First-principles data

PET-OMat-S+D3(BJ) (machine-learned potential) run on NaNO2 (Imm2) finished: volume = 13.2 Å³ per atom; vs experiment: volume 13.83 Å³/atom (diffraction)
LDA run on BaSrNb2O6 (I4/mmm, no. 139), Fe_{Nb}, 1/6 substitution (remark: doubtful) finished: mean density of states in a window of roughly ±0.4 eV centred on EF = 0.233 states/eV per atom, spin polarization around the Fermi energy = -16.25 %, cell spin magnetic moment = 3.996 μB, maximum site-projected spin moment = 3.348 μB
SevenNet-l3i5 (machine-learned potential) run on SrMgF4 (Cmc2_1, no. 36) finished: formation enthalpy = -3.76 eV/atom
PET-OMat-S (machine-learned potential) run on TiV2Fe3 (P-3m1, no. 164) finished: GH = 58.65 GPa, VRH-averaged elastic modulus E = 159.4 GPa, highest phonon frequency at q = 0 for the cell used in the calculation = 290.4 cm-1, ΔE_mix vs. Pm-3m TiFe and Pm-3m VFe = 7.855 meV per atom, polycrystalline Poisson's ratio ν (Hill average) = 0.359, aggregate compressional wave velocity VP = 6.089 km/s
PBEsol run on Ge2Sb4SeSTe6, atomically thin sheet finished: mixing enthalpy ΔH_mix with respect to GeSb2SeTe3 and GeSb2STe3 in the same 2D structure = 1.054 meV per atom
PBEsol run on YVAl6 (I4mm, no. 107) finished: mean density of states in a window of roughly ±0.2 eV centred on EF = 0.432 states/eV per atom, GH = 75.71 GPa, VRH-averaged elastic modulus E = 180.3 GPa, stiffness matrix element C11 = 187.7 GPa, stiffness matrix element C12 = 60.89 GPa, stiffness matrix element C13 = 48.48 GPa
PBEsol run on Al3B2P5 (Imm2), (100) surface, 7.2 Å film (remark: doubtful: it includes the strain energy of another functional's geometry) finished: E_surf = 0.98 J/m^2
r2SCAN run on rock-salt ScN (Fm-3m, no. 225), neutral v_{N}, 32-atom host supercell, Sc-rich regime finished: formation energy = -0.41 eV
optB88-vdW run on Mg6GaSb (Pmm2, no. 25), neutral Mg_{Sb}, 32 atoms per supercell, pure elements as reference (remark: doubtful: it includes the strain energy of another functional's geometry) finished: formation energy = 0.45 eV
PBEsol run on hexagonal perovskite RbNiCl3 finished: maximum site-projected spin moment = 1.411 μB; vs experiment: ordered moment 1.3 μB (for Ni, neutron diffraction)
r2SCAN run on hessite (Ag2Te), (001) face, 15.2 Å thick film finished: IP = 4.35 eV
rev-vdW-DF2 run on CuSn3O4 (P4mm), Ag substituting for Sn (site 3 of 3), 1 in 12 finished: ΔE_sub = 2.47 eV
PBE run on B6N3AsP2 (P31m, no. 157) finished: hole eff. mass (directional harmonic avg.) = 0.385 m0, GH = 162.9 GPa, VRH-averaged elastic modulus E = 385.5 GPa, highest phonon frequency at q = 0 for the cell used in the calculation = 958.0 cm-1, ΔE_mix vs. P3m1 B2NP and P3m1 B2NAs = 0.017 meV per atom, polycrystalline Poisson's ratio ν (Hill average) = 0.183
PBEsol0 run on Sc6YGaN8 (P-1, no. 2) (remark: doubtful: it includes the strain energy of another functional's geometry) finished: ΔE_mix vs. C2/m Sc3YN4 and C2/m Sc3GaN4 = 22.03 meV per atom
PBE0@PBE run on ZnSiN2 (R3m, no. 160) finished: theoretical band gap = 2.75 eV
r2SCAN run on Ni2AlO4 (I41/amd), Co substituting for Ni, 1 in 8 (remark: not the ground state) finished: cell spin magnetic moment = 1.25 μB, maximum site-projected spin moment = 1.522 μB
PBE run on ordered Si0.5Ge0.5 (Pm, no. 6), Bi_{Si} (site 3 of 6), 1/12 substitution (remark: doubtful) finished: ΔE_sub = 1.41 eV
r2SCAN run on BaSrTi2Te6 (P-6m2, no. 187) finished: mass density = 5.628 g/cm3, average nearest-neighbor distance = 2.983 Å, unit-cell edge length a = 7.645 Å, c lattice constant = 6.333 Å, mean bond length at the Ba site for 12-fold coordination = 3.823 Å, mean bond length at the Sr site for 12-fold coordination = 3.820 Å
PBE run on Fe2O3 (R-3c, no. 167) finished: mean density of states in a window of roughly ±0.4 eV centred on EF = 0.705 states/eV per atom, spin polarization around the Fermi energy = -84.41 %, maximum site-projected spin moment = 0.928 μB; vs experiment: Fe2O3 (hematite, R-3c): ordered moment 4.9 μB (for Fe, bulk)
PBEsol run on Cs2MnHgF6 (Fm-3m, no. 225) finished: mass density = 5.207 g/cm3, average nearest-neighbor distance = 2.227 Å, unit-cell edge length a = 9.323 Å, mean bond length at the Cs site for 12-fold coordination = 3.335 Å
WC run on VWSi2C4 (P3m1, no. 156), neutral Va_{Si} (site 2 of 2), 32 atoms per supercell, pure elements as reference (remark: doubtful: it includes the strain energy of another functional's geometry) finished: formation energy = 4.26 eV
LDA run on In2Al2SbPAs2 (Pm, no. 6), Mg_{In} (next to 1 As, 1 P and 2 Sb), 12.5% Mg doping (remark: doubtful) finished: cell spin magnetic moment = 0.000 μB, maximum site-projected spin moment = 0.000 μB
PBEsol run on MgO, (001) film, about 10 Å thick, with Ni for the outermost Mg finished: average nearest-neighbor distance = 2.069 Å, thickness between the outermost atoms = 8.409 Å, distance from a substituted site to the nearest host atom in the film = 2.057 Å
PBEsol run on zircon-type LuPO4 (I41/amd), Sr substituting for Lu, 1 in 6 (remark: doubtful: the moment doesn't fit the electron count, so bands are partly filled on this k-mesh) finished: cell spin magnetic moment = 0.552 μB, maximum site-projected spin moment = 0.050 μB